We ran EAM (force field) on TiPt$_{6}$Pd (No. 123) and found that its bulk modulus B is 253 GPa.

We ran DFT-HSE06 on W$_{2}$IrNi (No. 25) and found that its bulk modulus B is 331 GPa.

We ran SevenNet-l3i5 (machine-learned potential) on LaLuS$_{2}$ (No. 166) and found that its formation enthalpy is -2.05 eV per atom.

We ran rVV10 on Sn$_{7}$GeAs$_{8}$Se$_{8}$ (No. 3) (P = 1 GPa) and found that its calculated E$_{g}$^dir is 0.841 eV.

When Hg$_{4}$S$_{2}$SeTe (No. 160) is calculated with Stillinger-Weber (force field) (remark: without LO-TO splitting), the highest-frequency Γ mode without LO–TO splitting is 336 cm⁻¹.

When HfSe (No. 109) is calculated with vdW-DF3-opt1, the mean atomic volume is 19.2 Å³/atom.

We ran DFT-r2SCAN on Y$_{10}$PN (No. 10) ((001) in-plane biaxial strain of +1%) and found that its lattice parameter along the a axis is 6.473 angstrom, its cell parameter along the b axis is 3.679 angstrom, its c lattice constant is 15.15 angstrom, its theoretical density is 4.347 g/cm3, its mean nearest-neighbour distance is 3.048 angstrom and its min. Y–1NN distance is 2.466 angstrom.

When MnGa$_{4}$ (No. 229) (P = 4 GPa) is calculated with rSCAN, the mean atomic volume is 16.6 Å³/atom.

We ran DFT-r2SCAN on TiPd$_{2}$ (No. 71) and found that its formation enthalpy is -0.66 eV per atom.

We ran GAM on NaIrSe$_{2}$ (No. 166) (remark: without LO-TO splitting) and found that its highest-frequency Γ mode without LO–TO splitting is 184 cm⁻¹.

When CaMg$_{3}$Sc$_{2}$Ag$_{6}$ (No. 107) is calculated with r2SCAN+D3(BJ)-ATM, the formation enthalpy is -0.23 eV per atom.

When Mg3Rh2CuIn3 (P-62m) is calculated with PET-OMat-S (machine-learned potential) (remark: without LO-TO splitting), the highest-frequency Γ mode without LO–TO splitting is 265 cm⁻¹.

When KIn$_{2}$F$_{7}$ (No. 65) is calculated with PET-MAD-S 1.6 (machine-learned potential), the modulus of rigidity (Hill average) is 30.80 GPa, the Young's modulus (Voigt–Reuss–Hill average) is 81.62 GPa, the isotropic Poisson ratio (VRH) is 0.325, the longitudinal sound velocity v$_{l}$ (polycrystalline) is 5.161 km/s, the S-wave velocity of the polycrystalline material is 2.628 km/s and the θ$_{D}$ from the mean sound velocity is 355.9 K.

When Sr$_{6}$AsN (No. 12) (uniaxially strained by -3% along [100]) is calculated with DFT-PBEsol, the mean atomic volume is 37.9 Å³/atom.

We ran DFT-HSE06 on TaNbMo (No. 74) (remark: doubtful: it includes the strain energy of another functional's geometry) and found that its formation enthalpy is -0.03 eV per atom.

We ran r2SCAN+D3(BJ) on triclinic H2AlCl5 (P1, no. 1) and found that its theoretical density is 1.855 g/cm3, its mean nearest-neighbour distance is 1.683 angstrom, its lattice parameter along the a axis is 5.139 angstrom, its cell parameter along the b axis is 6.379 angstrom, its c lattice constant is 6.529 angstrom and its average distance from the Al site to its 4 nearest neighbors is 2.162 angstrom.

When RaNaSF (P4/nmm) is calculated with MS-PBEl, the m$_{e}$* is 0.32 m_0.

When HgZnSe$_{2}$ (No. 122) (at the lattice parameters of CdZnSe$_{2}$) is calculated with DFT-HSE06, the calculated E$_{g}$^dir is 0.964 eV.

When KCaAs (No. 129) is calculated with DFT-PBEsol, the static dielectric constant κ is 15.5.

We ran revTPSS on LiAlSiO$_{4}$ (No. 82) and found that its calculated E$_{g}$^dir is 5.814 eV.

We ran PET-MAD-S 1.6 (machine-learned potential) on LiTaN2 (I-42d) (on the lattice of LiVN2) and found that its min. optical phonon freq. at Γ (imag. as negative) is 166.2 cm⁻¹.

We ran DFT-HSE06 on AlN (Fm-3m) (-1.2% biaxial strain in the (001) plane) and found that its calculated E$_{g}$^dir is 7.390 eV. In experiments on AlN (F-43m), the smallest direct gap is 5.93 eV (film, spectroscopic ellipsometry).

We ran DFT-PBEsol on RhPdZnAl (No. 99) (uniaxially strained by +3% along [110]) (remark: without LO-TO splitting) and found that its highest-frequency Γ mode without LO–TO splitting is 325 cm⁻¹.

When NaAgCdGeSe$_{4}$ (No. 82) is calculated with evGW@r2SCAN, the calculated E$_{g}$^dir is 2.212 eV.

When IrAsO$_{4}$ (No. 109) is calculated with vdW-DF-cx, the magnetic moment per atom is 0.00 Bohr magnetons per atom.

We ran DFT-HSE06 on Cu$_{2}$GaBTeSe$_{3}$ (No. 1) and found that its mean shortest distance from Te to any other atom is 2.274 angstrom.

We ran DFT (LDA) on molybdenum diphosphide (No. 12) (P = 3 GPa) and found that its mean atomic volume is 14.0 Å³/atom.

When GaSn (C2/m) is calculated with WC (remark: doubtful), the average Fermi velocity is 12.97 10⁵ m/s.

When Na2InGaS4 (I-42m) is calculated with PET-MAD-S 1.6 (machine-learned potential), the min. optical phonon freq. at Γ (imag. as negative) is 72.93 cm⁻¹.

We ran DFT-r2SCAN on GaAl$_{2}$P$_{2}$Sb (No. 119) (P = 1 GPa) and found that its lattice parameter along the a axis is 4.007 angstrom, its c lattice constant is 17.08 angstrom, its theoretical density is 3.722 g/cm3, its mean nearest-neighbour distance is 2.426 angstrom, its min. Ga–1NN distance is 2.398 angstrom and its distance from gallium to the furthest atom in its first coordination sphere is 2.398 angstrom.

When Sc$_{4}$Ir$_{2}$Pt (No. 166) is calculated with DFT-r2SCAN, the lattice parameter along the a axis is 4.537 angstrom, the c lattice constant is 22.15 angstrom, the theoretical density is 9.580 g/cm3 and the mean nearest-neighbour distance is 2.743 angstrom.

We ran MACE-MPA-0 (machine-learned potential) on ScGa3Al2 (P-3m1) (remark: doubtful: it relaxed to a cell whose proportions differ from the given one's by over 8%) and found that its modulus of rigidity (Hill average) is 17.48 GPa, its Young's modulus (Voigt–Reuss–Hill average) is 48.35 GPa, its elastic stiffness constant C$_{11}$ is 94.72 GPa, its elastic stiffness constant C$_{12}$ is 71.80 GPa, its elastic stiffness constant C$_{13}$ is 42.06 GPa and its elastic stiffness constant C$_{33}$ is 119.4 GPa.